Calculations on W4CoAl7 (Imm2) (on the lattice of Ti4CoAl7) with PBE yield an average DOS within approximately ±0.4 eV of the Fermi level of 0.710 states/eV per atom.
With r2SCAN+rVV10, we obtain for monoclinic C8 Ta3 Ti4 V1 (C2/m) (+2.4% uniaxial strain along [001]) (remark: doubtful: the average over energy may be far from the value at the Fermi level itself, and can even change the other way) an average DOS within approximately ±0.4 eV of the Fermi level of 0.336 states/eV per atom.
Calculations on monoclinic Al8 Cu2 Pt1 Ru1 (C2) with revPBE yield an average DOS within approximately ±0.4 eV of the Fermi level of 0.451 states/eV per atom.
With PBE, we obtain for trigonal C8 Nb1 Si7 (P3m1) an average DOS within approximately ±0.4 eV of the Fermi level of 0.129 states/eV per atom.
Calculations on HfNbTi2O8 (Cm) (+1.5% biaxial strain in the (001) plane) with r2SCAN (remark: doubtful) yield an average DOS within approximately ±0.4 eV of the Fermi level of 0.348 states/eV per atom.
With PBEsol, we obtain for rhombohedral La1 Ni3 (R3̄m) (-1% biaxial strain in the (0001) plane) (remark: doubtful) an average DOS within approximately ±0.4 eV of the Fermi level of 0.811 states/eV per atom.
Calculations on orthorhombic S8 Sn3 Ti1 (Cmmm) (at 1.5 GPa) with optB88-vdW yield an average DOS within approximately ±0.4 eV of the Fermi level of 0.436 states/eV per atom.
Calculations on W3HfSe6Te2 (P3m1) with PBE+D3(BJ) yield an average DOS within approximately ±0.4 eV of the Fermi level of 0.143 states/eV per atom.
With r2SCAN, we obtain for orthorhombic Cr1 O9 W2 (Cmmm) (on the lattice of W2MoO9) (remark: doubtful) an average DOS within approximately ±0.4 eV of the Fermi level of 0.266 states/eV per atom.
With LDA, we obtain for monoclinic Pd7 Se2 (P2₁/c) (-3.6% biaxial strain in the (010) plane) an average DOS within approximately ±0.4 eV of the Fermi level of 0.574 states/eV per atom.
With PBE+U, we obtain for Fe2OF3 (Cmcm) (+1% biaxial strain in the (001) plane) (remark: not the ground state; doubtful) an average DOS within approximately ±0.4 eV of the Fermi level of 0.261 states/eV per atom and a spin polarization near the Fermi level of -100 %.
Calculations on Ga3InB2N6 (P3m1) with rev-vdW-DF2 yield an average DOS within approximately ±0.4 eV of the Fermi level of 0.347 states/eV per atom.
With PBEsol, we obtain for monoclinic C1 N1 Nb1 Ta1 (Cm) (Cm order with 75% unlike pairs) an average DOS within approximately ±0.4 eV of the Fermi level of 0.505 states/eV per atom.
Calculations on orthorhombic Ni3 Pt1 Si8 (Cmmm) with PBE yield an average DOS within approximately ±0.4 eV of the Fermi level of 0.294 states/eV per atom.
With PBEsol, we obtain for trigonal C7 Ge1 Sn1 V7 (P3m1) an average DOS within approximately ±0.4 eV of the Fermi level of 0.725 states/eV per atom.
Calculations on monoclinic Mn3 O8 W1 (C2/m) with PBE (remark: doubtful) yield an average DOS within approximately ±0.4 eV of the Fermi level of 0.302 states/eV per atom.
Calculations on trigonal Al6 N5 P1 (P3m1) (+1% biaxial strain in the (0001) plane) with PBE yield an average DOS within approximately ±0.4 eV of the Fermi level of 0.059 states/eV per atom.
With PBEsol, we obtain for tetragonal Mo1 O12 Re2 W1 (P4mm) (+1.6% biaxial strain in the (001) plane, other dimensions held) an average DOS within approximately ±0.4 eV of the Fermi level of 0.162 states/eV per atom.
With PBE+U, we obtain for a free-standing 2D crystal of F2 In1 an average DOS within approximately ±0.4 eV of the Fermi level of 0.285 states/eV per atom.
With PBE, we obtain for rhombohedral Ga1 Mn1 Os1 Pt1 (R3m) (+4.5% uniaxial strain along [0001]) an average DOS within approximately ±0.4 eV of the Fermi level of 0.603 states/eV per atom, a highest spin moment of any atom of 3.463 μB, an elastic strain energy of 21.92 meV per atom and a uniaxial stress (tension positive) of 10.33 GPa.
With LAK, we obtain for pyrite CoS₂ an average DOS within approximately ±0.4 eV of the Fermi level of 0.324 states/eV per atom, a spin polarization near the Fermi level of 99.99 % and a highest spin moment of any atom of 1.104 μB. As measured, CoS2 (Pa-3) has an ordered moment of 0.9 μB (pyrite, for Co, 2 K).
With revPBE, we obtain for orthorhombic O12 Re3 W1 (Pmm2) (remark: doubtful) an average DOS within approximately ±0.4 eV of the Fermi level of 0.349 states/eV per atom.
Calculations on hexagonal Cr1 Mo1 N2 (P6₃/mmc) (P-3m1 order with 25% unlike pairs) with r2SCAN (remark: doubtful) yield an average DOS within approximately ±0.4 eV of the Fermi level of 0.630 states/eV per atom.
With r2SCAN, we obtain for trigonal Ag2 H8 Si1 Zn1 (P3m1) an average DOS within approximately ±0.4 eV of the Fermi level of 0.126 states/eV per atom.